Simulation summary

In$_2$GaAlS$_6$ in P$\bar{6}$m2, No. 187 was studied in MACE-MPA-0 (machine-learned potential), where its elastic constant C$_{44}$ equals 36.53 GPa, its Voigt-Reuss-Hill Poisson ratio ν$_{VRH}$ equals 0.334, its v$_L$ (polycrystal) equals 5.500 km/s, its v$_t$ (polycrystal) equals 2.745 km/s and its θ$_D$^el equals 331.2 K.
BiSbTe3 in R3m was studied in PBE+D3(BJ), where its elastic constant C$_{44}$ equals 36.89 GPa.
InAlPSb in R3m, No. 160 was studied in PBEsol, where its elastic constant C$_{44}$ equals 25.31 GPa, its Voigt-Reuss-Hill Poisson ratio ν$_{VRH}$ equals 0.284, its Vickers hardness H$_V$ from an empirical formula equals 4.478 GPa, its v$_L$ (polycrystal) equals 4.678 km/s, its v$_t$ (polycrystal) equals 2.569 km/s and its θ$_D$^el equals 283.5 K.
Within PET-MAD-S 1.6 (machine-learned potential), GaInAsN in R3m, No. 160 is found to have an elastic constant C$_{44}$ of 31.52 GPa, a Voigt-Reuss-Hill Poisson ratio ν$_{VRH}$ of 0.368, a Vickers hardness H$_V$ from an empirical formula of 3.399 GPa, a v$_L$ (polycrystal) of 4.256 km/s, a v$_t$ (polycrystal) of 1.942 km/s and a θ$_D$^el of 244.2 K.
fluorite-type LaH$_2$ was studied in PBEsol, where its elastic constant C$_{44}$ equals 47.78 GPa, its Drude plasma energy ħω_p averaged over directions equals 3.950 eV, its direction-averaged ρλ equals 16.83 10⁻¹⁶ Ω m², its Voigt-Reuss-Hill Poisson ratio ν$_{VRH}$ equals 0.289, its v$_L$ (polycrystal) equals 4.552 km/s and its v$_t$ (polycrystal) equals 2.481 km/s. In experiments on LaH2 (Fm-3m), the plasma energy is 3.88 eV (film, ellipsometry).
Within PET-OMAD-S (machine-learned potential), GeTa$_3$C$_3$Sn in R3m, No. 160 is found to have an elastic constant C$_{44}$ of 30.99 GPa.
ZrSiSe in P4/nmm was studied in PET-MAD-S 1.6 (machine-learned potential), where its elastic constant C$_{44}$ equals 86.62 GPa, its Voigt-Reuss-Hill Poisson ratio ν$_{VRH}$ equals 0.204, its v$_L$ (polycrystal) equals 5.602 km/s, its v$_t$ (polycrystal) equals 3.416 km/s and its θ$_D$^el equals 422.7 K.
TaNb2P3 in P-3m1 was studied in MACE-MPA-0 (machine-learned potential), where its elastic constant C$_{44}$ equals 144.4 GPa, its Voigt-Reuss-Hill Poisson ratio ν$_{VRH}$ equals 0.278, its v$_L$ (polycrystal) equals 5.631 km/s, its v$_t$ (polycrystal) equals 3.121 km/s and its θ$_D$^el equals 418.9 K.